GeSSe, two-dimensional structure | PBE (remark: doubtful) | CBM depth below vacuum: 5.96 eV
AlFe3Zr2 (P63/mmc, #194) | PBE | cell parameter a: 5.035 Å | lattice constant c: 8.149 Å
PtGe4STe4 (Cm, #8) | rVV10 | cell volume per atom: 26.8 Å^3/atom
CoSb6S2 (P-62m, #189) | PBEsol | formation energy: 0.17 eV/atom
AuAgB2C2 (P-3m1, #164), biaxial ε∥ = -3%, (0001) plane | r2SCAN+rVV10 | computed energy band gap: 0.00 eV
HfZrTi2O8 (C222) | PBEsol | computed energy band gap: 2.24 eV
Ga3PAs2 (Imm2, #44) | PBEsol | first-shell As bond distance (max.): 2.450 Å
Ni6PtFe (Pmm2, #25), biaxial ε∥ = +2%, (010) plane | PBE | net magnetic moment μ: 0.88 Bohr magnetons per atom
PtNa2H4 (I4/mmm, #139) | MACE-MPA-0 (machine-learned potential) | G_VRH: 18.30 GPa | modulus of elasticity (Hill average): 45.95 GPa | single-crystal elastic constant C11: 61.88 GPa | single-crystal elastic constant C12: 15.40 GPa | single-crystal elastic constant C13: 16.17 GPa | single-crystal elastic constant C33: 63.09 GPa
Cd3SnSe2Te2 (P4mm, #99), -1.6% uniaxial deformation along [110] | PBE | DOS within ~0.2 eV of EF: 0.254 states/eV per atom
copper | GFN1-xTB (tight binding) | cell volume per atom: 14.0 Å^3/atom [expt.: volume 11.81 Å³/atom (diffraction)]
ordered In0.25Ga0.75N (P3m1, #156), [0001] axis strained by -3%, remaining dimensions unchanged | PBEsol | computed energy band gap: 0.92 eV [expt.: In0.25Ga0.75N (alloy, wurtzite, P63mc): band gap 2.71 eV (film, spectroscopic ellipsometry)]
Mo3N2 (R3m, #160) | vdW-DF-C09 | cell volume per atom: 11.1 Å^3/atom
rock-salt LuS (Fm-3m), -2% biaxial strain in the (110) plane | AM05+SOC (remark: doubtful: the k-mesh, or the interpolation on it, may be too coarse) | DOS within ~0.2 eV of EF: 0.382 states/eV per atom | average vF: 9.688 10⁵ m/s
cubic lithium bismuthide | revPBE | lowest Γ-point phonon frequency excluding acoustic modes (imaginary reported as negative): 149.2 cm⁻¹
ordered InP0.75As0.25 (Amm2, #38) | GW (G0W0@PBE) | computed min. direct gap: 0.583 eV